Simulation summary

r2SCAN gives orthorhombic ordered Ag2S0.5Se0.5 (Amm2, no. 38) (remark: doubtful: it relaxed to a cell whose proportions differ from the given one's by over 8%) a V/N of 21.5 A^3/atom.
CHGNet 0.3.0 (machine-learned potential) predicts that trigonal GeSi3C3Sn (P3m1, no. 156) (biaxially strained by +0.75% in the (10-10) plane) has a V/N of 14.1 A^3/atom.
PET-MAD-S 1.6 (machine-learned potential) predicts that HfNb2Mo3N6 (P3m1) (-3% uniaxial strain along [1-100]) has a V/N of 10.4 A^3/atom.
Experiment gives NiZr (Cmcm) at ambient pressure a volume of 16.65 Å³/atom (diffraction). PBEsol gives CrB-type NiZr (P = 10 GPa) a V/N of 15.2 A^3/atom.
PBE gives trigonal CuCo5 (P-3m1, no. 164) (biaxially strained by +0.8% in the (0001) plane) a V/N of 11.2 A^3/atom.
MACE-MPA-0 (machine-learned potential) gives rhombohedral SiC4 (R3m, no. 160) (biaxially strained by -2% in the (0001) plane) a V/N of 7.3 A^3/atom.
SevenNet-0 (machine-learned potential) predicts that tetragonal V2CaPbO6 (P4/mmm, no. 123) has a V/N of 11.8 A^3/atom.
In the lab, unstrained Si3N4 (P63/m) shows a volume of 10.40 Å³/atom (295 K, diffraction). GFN1-xTB (tight binding) predicts that β-Si3N4 (P63/m) (+2% biaxial strain in the (0001) plane) has a V/N of 11.7 A^3/atom.
In experiments on unstrained La2Ti2O7 (P21), the volume is 12.65 Å³/atom (diffraction). PBEsol predicts that pyrochlore lanthanum dititanate (under uniaxial strain of +1.5% in the [110] direction) has a V/N of 12.7 A^3/atom.
PBE predicts that tetragonal Hf2LaNaO6 (P4/mmm, no. 123) (P = 12 GPa) has a V/N of 13.0 A^3/atom.
Tersoff (force field) predicts that wurtzite Si0.5Ge0.5 (P63mc, no. 186) (biaxially strained by +2.4% in the (11-20) plane) has a V/N of 22.0 A^3/atom.
MACE-MPA-0 (machine-learned potential) gives trigonal ZnCaO2 (P3m1, no. 156) (biaxially strained by -1.5% in the (11-20) plane) a V/N of 15.0 A^3/atom.
PBE predicts that orthorhombic NiPdPtCo3 (Pmm2, no. 25) has a V/N of 12.6 A^3/atom.
In the lab, La2O3 (Ia-3) shows a volume of 18.62 Å³/atom (diffraction). PET-MAD-S 1.6 (machine-learned potential) predicts that A-type lanthanum oxide has a V/N of 16.3 A^3/atom.
GFN1-xTB (tight binding) gives tetragonal ordered InSb0.2As0.8 (I-4m2, no. 119) a V/N of 29.4 A^3/atom.
r2SCAN predicts that HfZr (P-6m2) (+1.5% biaxial strain in the (0001) plane) has a V/N of 23.3 A^3/atom.
PBE predicts that tetragonal Zr2AlAgO6 (P4/mmm, no. 123) has a V/N of 13.3 A^3/atom.
SevenNet-l3i5 (machine-learned potential) gives trigonal Sn3GeSi2 (P3m1, no. 156) (biaxially strained by +1% in the (10-10) plane) a V/N of 28.6 A^3/atom.
MACE-MPA-0 (machine-learned potential) gives tetragonal Ni6FeMn (P4/mmm, no. 123) (biaxially strained by +2% in the (001) plane) a V/N of 11.5 A^3/atom.
PBEsol gives trigonal InAl2N3 (P-3m1, no. 164) a V/N of 9.7 A^3/atom.
In experiments on unstrained TiN (Fm-3m), the volume is 9.51 Å³/atom (diffraction). PET-OMAD-S (machine-learned potential) gives titanium nitride (TiN) (under uniaxial strain of -0.5% in the [110] direction) a V/N of 9.3 A^3/atom.
Experiment gives unstrained NaPO3 (P21/c) a volume of 13.00 Å³/atom (diffraction). r2SCAN predicts that rhombohedral sodium metaphosphate (NaPO3) (R-3c, no. 167) (biaxially strained by +3% in the (0001) plane) has a V/N of 13.8 A^3/atom.
PBEsol predicts that L12 Tl3La has a V/N of 27.9 A^3/atom.
AM05 predicts that Hf2SiN4 (Fd-3m) has a V/N of 11.4 A^3/atom.